Simulation summary

YbPb3 intermetallic (#221), (1 1 1)-oriented surface, film thickness 5.6 Å
functional: TM
remark: doubtful: it includes the strain energy of another functional's geometry
surface energy per unit area: 0.7 J m-2

ScBiO3 (P-1), neutral Sc-on-Bi antisite, 30-atom cell
functional: HSE
remark: doubtful: the cells may differ in a second way, such as a distortion that only some of them made, so their differences needn't come from the stated change
calculated largest gap near EF: 3.556 eV
calculated HOMO-LUMO energy gap ΔEHL: 3.556 eV

titanium silicide TiSi2 (#153), substitutional Pd on the Si site (Pd_Si), 1/18 substitution
functional: rMS-RPBEl
density of states within about 0.4 eV of the Fermi energy: 0.491 states/eV per atom

SrCa2Ga intermetallic (#123)
functional: r²SCAN
average volume per atom: 36 Å³ per atom

Ba2VS4 (I4/mmm), In substituting for V, 1 in 5
functional: GGA-PBEsol
density of states within about 0.4 eV of the Fermi energy: 0.359 states/eV per atom
spin polarisation of the electronic states near the Fermi level: 52.14 %
total magnetic moment per cell: 2.806 Bohr magnetons
largest on-site spin moment: 0.619 Bohr magnetons

Ir2CoPt (R3m), (11-20) surface, 6.7 Å film
functional: HSE
calculated band-gap energy: 0.0 eV

PdF2-type CoF2
functional: GGA-PBEsol
remark: not the ground state
density of states within about 0.4 eV of the Fermi energy: 1.155 states/eV per atom
spin polarisation of the electronic states near the Fermi level: -99.67 %
largest on-site spin moment: 2.628 Bohr magnetons
observed: CoF2 (P42/mnm): ordered moment 2.57 μB (for Co, at a low temperature)

GdBiO3 (Cm)
functional: r²SCAN
remark: doubtful: it includes the strain energy of another functional's geometry
formation energy: -2.5 eV per atom

magnesium hafnium nitride MgHf4N5 (#87), neutral Hf vacancy (V_Hf), 30 atoms per supercell, pure elements as reference
functional: HSE
remark: doubtful: it includes the strain energy of another functional's geometry
energy of formation: 2.6 eV

magnesium iridium germanide MgIrGe (#189)
functional: OFR2
remark: doubtful: it includes the strain energy of another functional's geometry
formation energy: -0.4 eV per atom

VW (Fd-3m), (110) surface, 8.7 Å film
functional: HSE
remark: doubtful: it includes the strain energy of another functional's geometry
surface energy per unit area: 3.2 J m-2

rock-salt SnTe, substitutional Ta on the Sn site (Ta_Sn), 1/16 substitution
functional: GGA-PBEsol
remark: doubtful: the moment doesn't fit the electron count, so bands are partly filled on this k-mesh
total magnetic moment per cell: 2.549 Bohr magnetons
largest on-site spin moment: 1.319 Bohr magnetons